DFT results

tin(IV) sulfide in Fd-3m, #227, substitutional silicon impurity at the tin site, doped with 12.5% silicon; HSE06; computed largest energy gap near the Fermi level: 1.915 eV; computed energy gap between occupied and unoccupied states: 1.915 eV [observed: undoped SnS2 (CdI2 type, berndtite, P-3m1): band gap 2.2 eV]
barium zinc oxysulfide in Pca2_1, #29; PBEsol; computed largest energy gap near the Fermi level: 1.795 eV; computed energy gap between occupied and unoccupied states: 1.795 eV [observed: BaZnOS (orthorhombic): band gap 3.9 eV]
Hf2TiSnS8 in P3m1; M08-HX; computed largest energy gap near the Fermi level: 3.906 eV; computed energy gap between occupied and unoccupied states: 3.906 eV
MgAl2O4 in Cmcm, Pb substituting for Mg, 1 in 6; M06-SX; computed largest energy gap near the Fermi level: 5.009 eV; computed energy gap between occupied and unoccupied states: 5.009 eV
Ba2ZrTiN4 in P4mm, #99, substitutional carbon impurity at the nitrogen site (next to 1 Zr), 1/16 substitution; PBE0 (remark: doubtful); computed largest energy gap near the Fermi level: 0.881 eV; net spin magnetic moment per cell: 1 Bohr magnetons
Al4NP2As in Pmm2, #25; PBEsol; computed largest energy gap near the Fermi level: 0.766 eV; computed energy gap between occupied and unoccupied states: 0.766 eV
TiMo2S3Se3 in Cm, Bi substituting for S (next to 1 Mo and 2 Ti), 1 in 9; HSE06+D3(BJ); computed largest energy gap near the Fermi level: 0.659 eV
Cu2TeCl6, two-dimensional crystal; HSE12s; computed largest energy gap near the Fermi level: 2.794 eV; computed energy gap between occupied and unoccupied states: 2.794 eV
La2SnO5 in Pbam; SOGGA; computed largest energy gap near the Fermi level: 2.186 eV; computed energy gap between occupied and unoccupied states: 2.186 eV
zinc-blende MgSe in F-43m, W substituting for Mg, 1 in 27; optB88-vdW; computed largest energy gap near the Fermi level: 1.604 eV; computed energy gap between occupied and unoccupied states: 0.000 eV [observed: undoped MgSe (zincblende, F-43m): band gap 4.0 eV]
Ba2CdAsBi in Cmc2_1, #36, substitutional silicon impurity at the arsenic site, 1/6 substitution; HSE06; computed largest energy gap near the Fermi level: 0.418 eV; computed energy gap between occupied and unoccupied states: 0.000 eV
Rb2PdO2 in Cmc2_1, #36, substitutional barium impurity at the rubidium site (4-fold site), 1/12 substitution; MGGAC; computed largest energy gap near the Fermi level: 1.207 eV; computed energy gap between occupied and unoccupied states: 0.249 eV
CaMg5Se6 in C2/m, #12, neutral missing magnesium atom (site 1 of 3), 36-site supercell; PBEsol; computed largest energy gap near the Fermi level: 2.244 eV; computed energy gap between occupied and unoccupied states: 0.000 eV
BaBi2Al2O7 in R32, Cd substituting for Al, 25% Cd; B1WC; computed largest energy gap near the Fermi level: 2.025 eV; computed energy gap between occupied and unoccupied states: 1.601 eV; net spin magnetic moment per cell: 1 Bohr magnetons; largest atomic spin magnetic moment: 0.314 Bohr magnetons
NaHf2VF11 in C2/m; PBEsol; computed largest energy gap near the Fermi level: 5.398 eV; computed energy gap between occupied and unoccupied states: 1.482 eV
AlIn8As9 in R3m, #160, two solute atoms far from each other; HISS; computed largest energy gap near the Fermi level: 0.969 eV; computed energy gap between occupied and unoccupied states: 0.969 eV
ilmenite-type zinc metasilicate in R-3, #148; DD-RSH-CAM; computed largest energy gap near the Fermi level: 7.836 eV; computed energy gap between occupied and unoccupied states: 7.836 eV
HgZn3Se3Te in P3m1, #156; mBJ; computed largest energy gap near the Fermi level: 0.525 eV; computed energy gap between occupied and unoccupied states: 0.525 eV
Mg3WN4 in Pmn21, V substituting for W, 1 in 4; HSE06; computed largest energy gap near the Fermi level: 3.370 eV; computed energy gap between occupied and unoccupied states: 0.813 eV; net spin magnetic moment per cell: 1 Bohr magnetons; largest atomic spin magnetic moment: 0.261 Bohr magnetons
Ga2AsSb in P1, Te substituting for As (site 2 of 2), 1 in 8; HSE06; computed largest energy gap near the Fermi level: 0.544 eV; computed energy gap between occupied and unoccupied states: 0.000 eV [observed: undoped GaAs0.5Sb0.5 (alloy, F-43m): band gap 0.81 eV]
In2AsSb in P1, #1; revPBE0 (remark: doubtful); computed largest energy gap near the Fermi level: 0.632 eV; computed energy gap between occupied and unoccupied states: 0.632 eV [observed: InAs0.50Sb0.50 (alloy, zinc blende, F-43m): band gap 0.11 eV (film, 5 K, magneto-infrared transmission)]
MgHgSi2As4 in I-4, #82, substitutional selenium impurity at the arsenic site, 1/20 substitution; PBEsol+D3(BJ); computed largest energy gap near the Fermi level: 0.604 eV; computed energy gap between occupied and unoccupied states: 0.000 eV
Ga3PAsSb in P-4m2, #115, neutral phosphorus self-interstitial, 24-site supercell; HSE06; computed largest energy gap near the Fermi level: 0.371 eV; computed energy gap between occupied and unoccupied states: 0.000 eV
BeAl2Te4 in I-4, #82, neutral xenon interstitial, 35-site supercell; AM05; computed largest energy gap near the Fermi level: 0.855 eV; computed energy gap between occupied and unoccupied states: 0.855 eV
Cu2SnCl6, substitutional gold impurity at the copper site in a sheet, 1/8 substitution; r2SCAN+D3(BJ)-ATM; computed largest energy gap near the Fermi level: 1.768 eV; computed energy gap between occupied and unoccupied states: 1.050 eV
pyrite-type GeN2; HLE17; computed largest energy gap near the Fermi level: 2.789 eV; computed energy gap between occupied and unoccupied states: 2.789 eV
Hg3Zn3S4Se2 in Cm, #8, neutral zinc self-interstitial, 36-site supercell; HSE06 (remark: doubtful: a label or description may not fit the structure that was computed); computed largest energy gap near the Fermi level: 0.818 eV; computed energy gap between occupied and unoccupied states: 0.818 eV
In3AlP2As2 in Amm2, #38, substitutional tin impurity at the indium site (site 2 of 2), 1/12 substitution; HSE06; computed largest energy gap near the Fermi level: 1.028 eV; computed energy gap between occupied and unoccupied states: 0.000 eV
rutile germanium oxide, substitutional phosphorus impurity at the germanium site, 1/16 substitution; LDA; computed largest energy gap near the Fermi level: 1.714 eV; computed energy gap between occupied and unoccupied states: 0.000 eV [observed: undoped GeO2 (rutile, P42/mnm): band gap 4.6 eV (single crystal, spectroscopic ellipsometry)]
YSc2InN4 in C2/m, #12, neutral missing nitrogen atom (next to 1 In, 3 Sc and 2 Y), 32-site supercell; optB88-vdW; computed largest energy gap near the Fermi level: 0.486 eV; computed energy gap between occupied and unoccupied states: 0.000 eV
ZrTiSnS6 in P3m1, #156, neutral tin self-interstitial, 36-site supercell; HSE06+D3(BJ); computed largest energy gap near the Fermi level: 0.709 eV; computed energy gap between occupied and unoccupied states: 0.000 eV
NaSr3RuO6 in R-3c, #167, substitutional iron impurity at the ruthenium site, 1/4 substitution; r²SCAN (remark: not the ground state); computed largest energy gap near the Fermi level: 1.141 eV; computed energy gap between occupied and unoccupied states: 1.141 eV